Computed values

Rb2PdTe2 in Immm was studied in DFT (LDA), where its volume equals 33 Å³/atom.
A sheet of SnSSe in C2/m (3 layers) was studied in PBE+D3, where its ionization energy equals 6.1 eV.
Within DFT (LDA), a neutral O vacancy (site 1 of 5) in MgZn4O5 in R3m (30-atom cell, from the pure elements) (remark: doubtful: it includes the strain energy of another functional's geometry) is found to have a formation energy of 6.3 eV.
The (001) surface of tetragonal YSc₄N₅ in #87 (6.8 Å slab) was studied in DFT (r2SCAN), where its surface energy equals 1.3 J/m2.
rammelsbergite (nickel diarsenide) was studied in DFT-PBEsol, where its density of states within about 0.4 eV of the Fermi level equals 0.364 states/eV per atom.
Ru substituting for Co in Co in Fm-3m (12.5% Ru) was studied in DFT-PBE, where its density of states within about 0.4 eV of the Fermi level equals 1.291 states/eV per atom, its spin polarisation near the Fermi level equals -43.18 %, its net spin moment of the cell equals 12.42 μB and its largest spin moment on one atom equals 1.949 μB.
Within mBJ, Hg substituting for Al in Sc2AlN3 in Immm (under -1.5% of biaxial strain in the (001) plane ({110} on the underlying cubic axes), 1 in 5) is found to have a largest spin moment on one atom of 0.168 μB.
The (110) surface of bcc iron in #229 (6.0 Å slab) was studied in PW91, where its density of states within about 0.2 eV of the Fermi level equals 1.150 states/eV per atom, its spin polarisation near the Fermi level equals -26.83 % and its largest spin moment on one atom equals 2.543 μB.
The (010) surface of orthorhombic Al₂GaP₂As in #44 (17.6 Å slab) was studied in DFT-PBE, where its computed band gap equals 1.0 eV.
Within DFT (r2SCAN), the (111) surface of L12 TaIr3 in Pm-3m (6.8 Å film) (remark: doubtful: it includes the strain energy of another functional's geometry) is found to have a surface energy of 2.9 J/m2.
The (100) surface of MgTa2O6 in P42/mnm (9.5 Å film) was studied in HSE06@PBE, where its computed band gap equals 5.1 eV. When MgTa2O6 (P42/mnm) is measured, the optical gap is 4.28 eV (at an unstated temperature, from the absorption edge in transmission, on a single crystal).
A 2D sheet of β-gallium(II) sulfide (1 monolayer) was studied in r2SCAN+D3(BJ), where its electron affinity equals 3.7 eV.